Al$_{2}$InGa$_{5}$As$_{7}$Sb in Pm; HSEsol; calculated smallest direct gap: 0.337 eV
anatase TiO$_{2}$, under biaxial strain of -3% in the (001) plane; r²SCAN; energy relative to the unstrained cell: 20.04 meV/atom; mean in-plane stress, positive in tension: -9.209 GPa
Ba3Ca2Nb4O15 in P3m1, on the lattice of Ba3Sr2Nb4O15; HSE; calculated smallest direct gap: 4.136 eV
Pt3Ir2Co5 in P3m1, +1.5% biaxial strain in the (0001) plane; r²SCAN; volume: 13.4 Å³/atom
C3H6N10O3 in P1, at 4 GPa; r²SCAN+D3(BJ); calculated band gap: 1.22 eV
YCoGe in P63/mmc, on the lattice of UCoGe; HSE; calculated band gap: 0.00 eV [experiment: unstrained YCoGe (Pnma): band gap 0 eV (a metal, no gap)]
Cu3ClI2 in Imm2; PBEsol+D3(BJ); bulk modulus: 54 GPa
Zn2SnGeO6 in R3; rigid-ion Morse (force field) (remark: without LO-TO splitting); highest zone-center phonon: 842 cm-1